DFT results

cubic barium zirconate, under uniaxial strain of -0.8% in the [111] direction by DFT (LDA) (remark: without LO-TO splitting) → ω_max(Γ) 530 cm-1 [experimental value: unstrained BaZrO3 (cubic perovskite, Pm-3m): highest zone-centre phonon 516 cm⁻¹ (single crystal, infrared reflectivity with Kramers-Kronig analysis)]
FeSi-type ruthenium monosilicide by DFT-PBEsol → lowest Γ-point phonon frequency excluding acoustic modes (imaginary reported as negative) 162.8 cm-1
AsBaGeNi₂ (space group C2/m, monoclinic), ordered C2/m structure with 44% unlike-atom pairs by DFT-PBEsol → lattice constant a 12.03 Å, cell length b 4.148 Å, length of lattice vector c 8.482 Å, theoretical density 6.827 g/cm3, average nearest-neighbour interatomic distance 2.517 Å, conventional unit cell angle β 112.4 degrees
GeN₄Si₂ (space group P2₁/m, monoclinic), (001) plane strained biaxially by -2% by PBE0@PBE → theoretical band-gap energy 5.97 eV
W3MoSe4Te4 (space group Pmm2) by rev-vdW-DF2 → average electron effective mass 0.60 m0
Ga₅InSb₆ (space group P3m1, trigonal) by PET-MAD-S 1.6 (machine-learned potential) → enthalpy of formation -0.23 eV/atom
BiScSeTe₂, 2D sheet by DFT-r2SCAN (remark: doubtful: the k-points may have missed a band edge, or a crossing of bands) → IP 5.55 eV
B20 RhGe (space group P213) by DFT-PBE (remark: doubtful) → DOS within ~0.2 eV of E_F 0.210 states/eV per atom
N₃Sc₂Y (space group P3̄m1, trigonal), under uniaxial strain of +2% in the [0001] direction by PW91 → lowest Γ-point phonon frequency excluding acoustic modes (imaginary reported as negative) 135.8 cm-1
tantalum arsenide (space group I4₁md, tetragonal), (001) plane strained biaxially by -2.25% by DFT-r2SCAN (remark: doubtful) → energy difference ΔE with respect to the unstrained lattice 19.78 meV atom⁻¹
Al₂TaTi (space group Cmmm, orthorhombic) by WC (remark: doubtful: it includes the strain energy of another functional's geometry) → enthalpy of formation -0.33 eV/atom
cubic perovskite barium titanate, under uniaxial strain of -2% in the [001] direction by revPBE → average electron effective mass 0.58 m0 [experimental value: unstrained BaTiO3 (phase not stated): electron mass 10 m_e (smallest effective mass, slightly oxygen-deficient)]